DFT results

Q: What does GGA-PBE give for CdFeO2 (space group P4/mmm) (on the lattice of MgCdO2)?
A: The N(E) within ~0.2 eV of EF is 0.866 states/eV per atom, the mean carrier speed at the Fermi energy is 1.448 10⁵ m/s, the DOS spin polarization near EF is -98.17 % and the largest local magnetic moment (spin contribution) is 3.536 μ_B.

Q: What does WC give for RePt9 (space group P-6m2)?
A: The N(E) within ~0.2 eV of EF is 1.471 states/eV per atom.

Q: What does GGA-PBE give for L12 zirconium trialuminide?
A: The N(E) within ~0.2 eV of EF is 0.457 states/eV per atom, the polarization-averaged intraband plasma energy is 6.686 eV and the ρ0λ averaged over transport directions is 9.547 10⁻¹⁶ Ω m².

Task: estimate the revPBE result for AgCoAl (space group I4mm) (+1.5% biaxial strain in the (001) plane).
Answer: N(E) within ~0.2 eV of EF 0.480 states/eV per atom

Experiment gives unstrained LaCrGe3 (hexagonal BaNiO3-type, P63/mmc) an ordered moment of 1.25 μB (for Cr).
Task: estimate the GGA-PBEsol result for LaCrGe3 (space group P6_3/mmc, No. 194) (+3% axial strain in the [11-20] direction).
Answer: N(E) within ~0.2 eV of EF 0.393 states/eV per atom, DOS spin polarization near EF -35.26 % and largest local magnetic moment (spin contribution) 1.506 μ_B

Task: estimate the GGA-PBEsol result for NaYPb2O6 (space group P4/mmm, No. 123) (P = 4 GPa) (remark: doubtful).
Answer: N(E) within ~0.2 eV of EF 0.047 states/eV per atom

Task: estimate the TPSS result for CdSnTe2 (space group P4mm, No. 99).
Answer: N(E) within ~0.2 eV of EF 0.363 states/eV per atom

Task: estimate the GGA-PBEsol result for hcp titanium (+4.5% axial strain in the [11-20] direction).
Answer: N(E) within ~0.2 eV of EF 1.181 states/eV per atom, mean carrier speed at the Fermi energy 2.636 10⁵ m/s, strain energy 9.400 meV/atom and longitudinal stress in uniaxial tension (+) or compression (−) 3.157 GPa

Q: What does vdW-DF-cx give for yttrium nickel borocarbide (space group I4/mmm, No. 139) (under biaxial strain of -1% in the (001) plane)?
A: The N(E) within ~0.2 eV of EF is 0.488 states/eV per atom, the strain energy is 2.131 meV/atom and the average in-plane stress (tensile positive) is -3.245 GPa.

Q: What does GGA-PBE give for Li2AuSn (space group F-43m) (on the lattice of Li2AuGe)?
A: The N(E) within ~0.2 eV of EF is 0.220 states/eV per atom and the mean carrier speed at the Fermi energy is 11.46 10⁵ m/s.

Task: estimate the GGA-PBEsol result for RuCo2Si6 (space group P-3m1).
Answer: N(E) within ~0.2 eV of EF 0.354 states/eV per atom

Task: estimate the GGA-PBE result for TiTaW2N4 (space group P3m1, No. 156) (P = 6 GPa).
Answer: N(E) within ~0.2 eV of EF 0.501 states/eV per atom

Q: What does GGA-PBEsol give for Ca4SnAs (space group I4mm)?
A: The N(E) within ~0.2 eV of EF is 0.893 states/eV per atom.

Experiment gives Fe (Fm-3m) an ordered moment of 0.7 μB (γ, for Fe, neutron diffraction).
Q: What does LAK give for fcc iron (remark: not the ground state)?
A: The N(E) within ~0.2 eV of EF is 0.747 states/eV per atom, the mean carrier speed at the Fermi energy is 4.861 10⁵ m/s, the DOS spin polarization near EF is -66.66 % and the largest local magnetic moment (spin contribution) is 3.017 μ_B.

When CoFe (Pm-3m) is measured, the ordered moment is 3.05 μB (ordered CsCl type, for Fe, approximate).
Q: What does PW91 give for B2 CoFe (space group Pm-3m, No. 221)?
A: The N(E) within ~0.2 eV of EF is 0.717 states/eV per atom, the mean carrier speed at the Fermi energy is 3.884 10⁵ m/s, the DOS spin polarization near EF is -55.97 % and the largest local magnetic moment (spin contribution) is 2.776 μ_B.

Task: estimate the LDA result for Ag4CuAl5 (space group P-6m2, No. 187) (-2.25% axial strain in the [0001] direction).
Answer: N(E) within ~0.2 eV of EF 0.274 states/eV per atom